{"formula": "stannous sulfide (SnS)", "sg": "Pnma", "case": "+1.2% uniaxial strain along [001]", "xc": "r2SCAN", "remark": "doubtful: it relaxed to a cell whose proportions differ from the given one's by over 8%", "computed energy band gap [eV]": 1.2, "experiment": "unstrained SnS (Pnma): band gap 1.01 eV (powder, diffuse reflectance spectroscopy)"}
{"formula": "tI16-B₂CO", "case": "at 10 GPa", "xc": "HSE06", "computed energy band gap [eV]": 4.2}
{"formula": "Ce₂N₂Se", "sg": "P3̄m1", "xc": "r2SCAN", "computed energy band gap [eV]": 1.1}
{"formula": "TiPtS2Se2", "sg": "C2/m", "xc": "HSE06", "computed energy band gap [eV]": 0.8}
{"formula": "VCrW", "sg": "I4mm", "xc": "HSE06", "computed energy band gap [eV]": 0.0}
{"formula": "Cs₂KLaF₆", "sg": "Fm3̄m", "xc": "HSE06", "computed energy band gap [eV]": 8.0}
{"formula": "ordered HfSi₀.₅Ge₀.₅", "sg": "Pmn2₁", "xc": "HISS", "computed energy band gap [eV]": 0.0}
{"formula": "Ti₆AlSn", "sg": "P4/mmm", "xc": "SCAN", "computed energy band gap [eV]": 0.0}
{"formula": "Ca₂TaNO₃", "sg": "Cmcm", "xc": "GW (G₀W₀@r²SCAN)", "computed energy band gap [eV]": 2.2}
{"formula": "Zn₂SnGeN₄", "sg": "I4̄", "case": "+1% uniaxial strain along [001], other dimensions held", "xc": "PBEsol", "computed energy band gap [eV]": 0.7}
{"formula": "LiLuC₂O₆", "sg": "R3̄", "xc": "PBEsol", "computed energy band gap [eV]": 4.5}
{"formula": "NaMgSb", "sg": "F4̄3m", "xc": "CAM-B3LYP", "computed energy band gap [eV]": 4.3}
{"formula": "CsNa₂CuO₂", "sg": "I4/mmm", "xc": "LC-ωPBE", "computed energy band gap [eV]": 8.6}
{"formula": "CuIn₂PSe₂", "sg": "I4̄m2", "xc": "optB86b-vdW", "computed energy band gap [eV]": 0.0}
{"formula": "Sc4InYN6", "sg": "C2/m", "xc": "AM05", "computed energy band gap [eV]": 0.7}
{"formula": "Cs₂O₈IBr", "sg": "I4̄m2", "xc": "PBEsol", "remark": "doubtful: two programs disagree under PBEsol", "computed energy band gap [eV]": 2.5}